Computed values

Crystal  Space group  Case  experimental value  Method  Bulk modulus B0 [GPa]
B2 YRh  -  -  -  PBEsol  121
Sn2Pb5Si  P3m1, No. 156  -  -  PET-MAD-S 1.6 (machine-learned potential)  36
CsTlI2  P-3m1, No. 164  -  -  PBE  11
ZnSiN2  R3m  -  -  PET-OMat-S (machine-learned potential)  161
Mg3PH3  Pm-3m, No. 221  -  -  PBEsol  54
Sn2Si3C5  R3m, No. 160  -  -  PET-OMAD-S (machine-learned potential)  173
Hf3ZrSe8  Pmm2  -  -  SevenNet-0 (machine-learned potential)  96
Hg2SeTe  P2, No. 3  -  -  SevenNet-l3i5 (machine-learned potential)  8
Mn2Ni4ZnGe  C2/m, No. 12  -  -  MACE-MPA-0 (machine-learned potential)  162
chalcopyrite MgSiAs2  I-42d  -  -  SevenNet-0 (machine-learned potential)  59
SnGe  P63mc, No. 186  -  -  LDA  57
AlRu  Pm-3m  on the lattice of HfRu  -  PW91  58
α-PbO2-type GeO2  Pbcn, No. 60  -  bulk modulus = 256 GPa (powder, diamond-anvil X-ray diffraction)  rigid-ion Morse (force field)  278
TaVSi4  P6222, No. 180  -  -  PET-OMat-S (machine-learned potential)  178
HgZnTe2  P63mc  -  -  MACE-MPA-0+D3(BJ) (machine-learned potential)  45
hexagonal YSi2  -  -  -  PET-MAD-S 1.6 (machine-learned potential)  81
Fe2PdPtNi4  Pmm2  -  -  EAM (force field)  168
WHfO4  P21/c, No. 14  -  -  PET-MAD-S 1.6 (machine-learned potential)  257
Ru3NiSi4  Pm, No. 6  -  -  SevenNet-0 (machine-learned potential)  186
Sn2SbAuS5  P3m1, No. 156  -  -  PET-OMAD-S (machine-learned potential)  28
InGaAs2  Amm2  -  -  r2SCAN+rVV10  66
In3PAsSb  P3m1, No. 156  -  -  SevenNet-l3i5 (machine-learned potential)  42
In6AsSb5  Cm, No. 8  -  -  MACE-MPA-0 (machine-learned potential)  42
rocksalt YAs  -  -  -  PBE  77